Crystal & Symmetry & System & Functional & Remark & Result & expt. \\
\hline
MgTiO₃ (magnesium titanium oxide) & P4mm, #99 & - & vdW-DF & doubtful & CBM effective mass 1.05 m_e & - \\
VFeN₂Cl₂ & P-6m2, #187 & [1-100] axis strained uniaxially by -1% & rev-vdW-DF2 & - & net magnetization 0.75 Bohr magnetons per atom & - \\
ZrSiO₄ & P-4m2, #115 & - & PBE0 & - & calculated bandgap energy 4.55 eV & ZrSiO4 (body-centred tetragonal, I41/amd): band gap 6.5 eV (approximate) \\
HfGe2SiO8 & Pm & - & MACE-MPA-0 (machine-learned potential) & - & bulk modulus B_0 217 GPa & - \\
NbW₂PdSi₅ (niobium tungsten palladium silicide) & Cm, #8 & - & rev-vdW-DF2 & - & DOS within ~0.2 eV of E_F 0.433 states/eV per atom & - \\
calcite-type ZnCO₃ & - & - & MACE-MPA-0 (machine-learned potential) & - & volume 9.9 Å³ per atom & volume 9.39 Å³/atom (diffraction) \\
Ta4VC5 & R-3m & +2% biaxial strain in the (0001) plane & PET-OMat-S (machine-learned potential) & - & volume 11.1 Å³ per atom & - \\
BiSbSeTe₂ & R3m, #160 & +1.5% (0001) biaxial strain & HSE06 & doubtful: the gap is so narrow that the bands may be crossed or inverted & calculated bandgap energy 0.08 eV & - \\
GeHf₂N₄ & P2₁/m, #11 & - & mBJ & - & calculated smallest direct gap 2.756 eV & - \\
TiAlPbLaO₆ & P4/nmm, #129 & - & PBEsol & - & formation energy per atom -2.90 eV per atom & - \\
ZnMgNI & R3m, #160 & pressure: 16 GPa & PBE+D3 & - & volume 14.6 Å³ per atom & - \\
BiSbSe3 & - & sheet & LDA & - & electron affinity 5.40 eV & - \\
Mg3Zn2O5 & R-3m & - & PBE & - & CBM effective mass 0.29 m_e & - \\
3R-MoS₂ & - & - & rev-vdW-DF2 & - & CBM effective mass 0.65 m_e & MoS2 (P63/mmc): electron mass 0.85 m_e (approximate, electron-doped surface layer, density of order 1e13 cm-2, ARPES) \\
B2 FeCo & - & - & PBEsol & doubtful & elastic tensor component C44 143.3 GPa & - \\
Al₄B₄N₇As & Pmm2, #25 & - & HSE06@PBE & - & calculated bandgap energy 2.16 eV & - \\
chalcopyrite-type LiPN₂ & - & -1.5% (001) biaxial strain & PET-MAD-S 1.6 (machine-learned potential) & - & strain energy 2.054 meV atom⁻¹; ⟨σ_∥⟩ (tension positive) -2.403 GPa & - \\
ordered Sn₀.₅Ge₀.₅Bi₂Se₄ & - & 2D sheet, ε_biax = +2.4% in plane & HSE06 & doubtful & WF 6.02 eV & - \\
VNBr & P-3m1, #164 & in the unit cell of TaNBr & PBE+D3(BJ) & - & ⟨d_NN⟩ 2.248 Å; mean radius of the first coordination shell around the vanadium site 2.177 Å & - \\
fluorite-type Al₂Cu & - & - & PET-OMAD-S (machine-learned potential) & - & bulk modulus B_0 99 GPa & Al2Cu (I4/mcm): bulk modulus 117 GPa (powder, equation of state fit) \\
Mg₂ZnO₃ (magnesium zinc oxide) & P-3m1, #164 & +3% (0001) biaxial strain & revTPSS & - & CBM effective mass 0.28 m_e & - \\
SbGaAsN & I2₁2₁2₁, #24 & - & PET-OMat-S (machine-learned potential) & - & volume 20.3 Å³ per atom & - \\
HfVPtSe₆ (hafnium vanadium platinum selenide) & P3m1, #156 & - & PBE & doubtful: it includes the strain energy of another functional's geometry & formation energy per atom -0.78 eV per atom & - \\
ordered Mg₀.₅Hg₀.₂₅Zn₀.₂₅O & P4mm, #99 & - & PBE & - & volume 11.8 Å³ per atom & - \\